Experimentally, CS14 (R-3m) at ambient pressure has a = 10.668, c = 11.551 Å (diffraction).
Task: estimate the HSE06+D3 result for rhombohedral CS14 in R-3m (at 1.5 GPa).
Answer: lattice constant a 10.54 Å, lattice constant c 11.21 Å, density 2.128 g/cm³, mean distance to the nearest neighbour 1.934 Å, shortest distance from C to its first shell of neighbours 1.541 Å and longest distance from C to its first shell of neighbours 1.541 Å